Computed values

PET-OMAD-S (machine-learned potential) predicts that CaLa₂Zr (space group P-3m1) has a lowest optical phonon at the zone centre (negative if imaginary) of -53.28 cm⁻¹.

PBEsol predicts that LiLaO₂ (space group C2/m) has a mean electron mass of 0.56 m_e.

LDA predicts that AsP₂ (space group P2₁/m) (on the lattice of SbP2) has a density of states within about 0.2 eV of the Fermi level of 0.323 states/eV per atom.

WC predicts that rock-salt ZnO (space group Fm-3m) (+1.6% biaxial strain in the (001) plane, other dimensions held) has a hole mass (harmonic mean over directions) of 0.765 m_e. Experiment gives unstrained ZnO (P63mc) a hole mass of 0.59 m_e (overall value).

r2SCAN gives Al2O3 (space group Pnnm) (at 8 GPa) a calculated band gap of 4.30 eV. Measurements on Al2O3 (R-3c) at ambient pressure find a band gap of 9.57 eV (at an unstated temperature, by vacuum ultraviolet spectroscopy).

SevenNet-0 (machine-learned potential) predicts that K₂TaVS₆ (space group P4/mmm) has a lowest optical phonon at the zone centre (negative if imaginary) of -280.7 cm⁻¹.

LAK gives zinc blende cadmium monoxide (+1.5% biaxial strain in the (001) plane, other dimensions held) a mean in-plane stress, positive in tension of 3.176 GPa.

PBEsol gives nickelous oxide (NiO) (space group P4₂/mmc) a volume of 9.6 Å³/atom. In the lab, NiO (Fm-3m) shows a volume of 9.12 Å³/atom (diffraction).

PBE predicts that Hf₃Co₃Ge₂Si (space group P-6) (remark: doubtful: it includes the strain energy of another functional's geometry) has an energy of formation of -0.65 eV/atom.

PBE+U predicts that CsCuCrF6 (space group C2/c) has a volume of 16.2 Å³/atom.

PBE predicts that AlBP2 (space group R3m) has a calculated band gap of 0.58 eV.

r2SCAN predicts that NaScSe₂O₆ (space group Pnma) has a hole mass (harmonic mean over directions) of 1.872 m_e.

LAK gives VPtTe₄ (space group P2/m) (remark: doubtful: it includes the strain energy of another functional's geometry) an energy of formation of -0.28 eV/atom.

SCAN gives ScSi₂NbTe₈ (space group Cm) (-2.25% uniaxial strain along [010]) a calculated band gap of 0.00 eV.

PBE+D3(BJ) gives platinum diarsenide (PtAs₂) (space group I4/mmm) a density of states within about 0.2 eV of the Fermi level of 0.452 states/eV per atom and a mean Fermi velocity of 6.903 10⁵ m/s.

PET-OMat-S (machine-learned potential) gives Ag₃Sb (space group Pmm2) a bulk modulus of 68 GPa.